Simulation summary

r2SCAN+rVV10 run on C20H16N2O2 (space group P-1, #2) finished: calculated smallest direct gap = 2.50 eV
HSE06 run on Ag2HgGeSe2S2 (space group Fmm2, #42) finished: calculated smallest direct gap = 0.82 eV, calculated band gap including spin-orbit coupling = 0.79 eV, calculated direct gap Eg,dir with spin-orbit coupling included = 0.79 eV
HSE06 run on C7H7ClN2 (space group Cc, #9) finished: calculated smallest direct gap = 4.50 eV, calculated band gap including spin-orbit coupling = 4.35 eV
HSE06 run on σ-Ni2P2O7 (space group P21/c) finished: calculated smallest direct gap = 5.54 eV
r2SCAN+rVV10 run on PdSe2S4Cl2 (space group P-1, #2) finished: calculated smallest direct gap = 1.48 eV
r2SCAN+rVV10 run on Cs2NaBP2 (space group C2/m, #12) finished: calculated smallest direct gap = 2.22 eV
HSE06 run on Gd2MnN3 (space group Immm, #71) finished: calculated smallest direct gap = 1.30 eV
HSE06 run on SrSnSi3O9 (space group P-6c2) finished: calculated smallest direct gap = 5.93 eV, calculated band gap including spin-orbit coupling = 5.73 eV, calculated direct gap Eg,dir with spin-orbit coupling included = 5.93 eV
HSE06 run on BaLaAlS4 (space group P21/m) finished: calculated smallest direct gap = 2.86 eV, calculated band gap including spin-orbit coupling = 2.61 eV
HSE06 run on HoYAc2O6 (space group P21/c, #14) (remark: 4f levels left out) finished: calculated smallest direct gap = 5.95 eV, calculated band gap including spin-orbit coupling = 5.78 eV, calculated direct gap Eg,dir with spin-orbit coupling included = 5.90 eV
HSE06 run on C15H20O2 (space group Cc, #9) finished: calculated smallest direct gap = 5.05 eV, calculated band gap including spin-orbit coupling = 5.03 eV
r2SCAN+rVV10 run on plutonium(IV) fluoride (space group Fmmm, #69) finished: calculated smallest direct gap = 1.75 eV, calculated band gap including spin-orbit coupling = 1.68 eV
HSE06 run on C5H11NO5S (space group P-1) finished: calculated smallest direct gap = 7.07 eV, calculated band gap including spin-orbit coupling = 6.94 eV
HSE06 run on sulfur tetrabromide (space group Ama2, #40) finished: calculated smallest direct gap = 2.84 eV, calculated band gap including spin-orbit coupling = 2.57 eV
HSE06 run on RbScSnBr6 (space group P312) finished: calculated smallest direct gap = 3.63 eV, calculated band gap including spin-orbit coupling = 3.50 eV, calculated direct gap Eg,dir with spin-orbit coupling included = 3.52 eV
HSE06 run on KSeH (space group R3m, #160) finished: calculated smallest direct gap = 3.79 eV, calculated band gap including spin-orbit coupling = 3.65 eV, calculated direct gap Eg,dir with spin-orbit coupling included = 3.65 eV
HSE06 run on Li2MnPtO6 (space group C2, #5) finished: calculated smallest direct gap = 0.96 eV
HSE06 run on C9H7AgBF4N7 (space group P21/m, #11) finished: calculated smallest direct gap = 3.24 eV, calculated band gap including spin-orbit coupling = 3.16 eV
HSE06 run on Co5Cr3O16 (space group Cm) finished: calculated smallest direct gap = 0.79 eV
r2SCAN+rVV10 run on C12H17NO7 (space group C2, #5) finished: calculated smallest direct gap = 5.30 eV
HSE06 run on MnO(SO4) (space group Pnma, #62) finished: calculated smallest direct gap = 2.07 eV
GW (G0W0@r2SCAN) run on yttrium oxide fluoride (space group Pnma, #62) finished: calculated smallest direct gap = 8.04 eV, quasi-particle pole strength at the valence band top = 0.78, renormalisation factor Z at the conduction-band minimum = 0.86, calculated band gap including spin-orbit coupling = 8.04 eV, calculated direct gap Eg,dir with spin-orbit coupling included = 8.04 eV; vs lab value: YOF (R-3m): band gap 7.2 eV (powder)
HSE06 run on Ba3U2VO9 (space group P-3m1, #164) finished: calculated smallest direct gap = 1.85 eV
HSE06 run on Ba8Bi4O17 (space group I4mm, #107) finished: calculated smallest direct gap = 2.29 eV, calculated band gap including spin-orbit coupling = 1.61 eV, calculated direct gap Eg,dir with spin-orbit coupling included = 2.27 eV
HSE06 run on RaCoAm2S5 (space group I4/mcm) finished: calculated smallest direct gap = 1.14 eV
HSE06 run on GeSbF5 (space group P1, #1) finished: calculated smallest direct gap = 5.62 eV, calculated band gap including spin-orbit coupling = 5.49 eV, calculated direct gap Eg,dir with spin-orbit coupling included = 5.54 eV
HSE06 run on Cs2S2O7 (space group C2/c) finished: calculated smallest direct gap = 7.13 eV, calculated band gap including spin-orbit coupling = 7.13 eV
HSE06 run on Cs2TeF7 (space group C2/c, #15) finished: calculated smallest direct gap = 1.70 eV, calculated band gap including spin-orbit coupling = 1.58 eV
HSE06 run on LiSn2IBr4 (space group C2/m) finished: calculated smallest direct gap = 2.98 eV, calculated band gap including spin-orbit coupling = 2.79 eV, calculated direct gap Eg,dir with spin-orbit coupling included = 2.79 eV
HSE06 run on CsBiHgBr6 (space group P312, #149) finished: calculated smallest direct gap = 3.64 eV, calculated band gap including spin-orbit coupling = 3.18 eV, calculated direct gap Eg,dir with spin-orbit coupling included = 3.21 eV
r2SCAN+rVV10 run on Ra4CaCl10 (space group I4/m, #87) finished: calculated smallest direct gap = 5.64 eV, calculated band gap including spin-orbit coupling = 5.57 eV
HSE06 run on In5As3Se3 (space group Pmm2) finished: calculated smallest direct gap = 0.87 eV, calculated band gap including spin-orbit coupling = 0.87 eV